Simulation summary

| crystal | symmetry | system | expt. | functional | remark | result |
|---|---|---|---|---|---|---|
| SrAl2HfO6 | P4/mmm, #123 | at a pressure of 15 GPa | - | HSE06@PBE | - | calculated smallest direct gap 4.740 eV |
| LiAg2Ga | Fm-3m, #225 | same cell size and shape as LiAg2Al | - | GGA-PBEsol | - | bulk modulus 86 GPa |
| HfSi5N8 | Pm, #6 | - | - | PET-MAD-S 1.6+D3(BJ) (machine-learned potential) | - | volume 11.3 Å³/atom |
| cubic CsPbCl3 | Pm-3m, #221 | (111) in-plane biaxial strain of +1.6% | unstrained CsPbCl3 (Pm-3m): volume = 35.22 Å³/atom (diffraction) | GGA-PBE | - | volume 38.0 Å³/atom |
| Pb3ZrTi2O9 | Cmmm | - | - | PBE+U | doubtful | mean electron effective mass 0.75 m_e |
| TaMoSn2S8 | Pmm2, #25 | (010) in-plane biaxial strain of -0.5% | - | r²SCAN | - | density of states within about 0.4 eV of the Fermi level 0.323 states/eV per atom |
| InGaCuO4 | R3m, #160 | under uniaxial strain of -2% in the [0001] direction | - | GGA-PBEsol | - | calculated band gap 0.00 eV |
| InGaAsSb | Pmm2, #25 | - | - | GGA-PBEsol | - | longest distance from As to its first shell of neighbours 2.646 Å |
| Ti2AgCu | P4mm, #99 | (001) in-plane biaxial strain of +1.5% | - | GGA-PBEsol | - | density of states at the Fermi level 0.621 states/eV per atom; mean Fermi velocity 3.576 10⁵ m/s |
| ordered Mg0.5Zn0.5O | P3m1, #156 | at a pressure of 1.5 GPa | - | GGA-PBEsol | - | change in volume -1.091 % |
| Cs4Ge3S3 | Fmm2, #42 | at a pressure of 0.5 GPa | - | revTPSS | - | density of states within about 0.2 eV of the Fermi level 0.264 states/eV per atom |
| ThPdSn | F-43m, #216 | - | - | r2SCAN+rVV10 | - | volume 25.7 Å³/atom |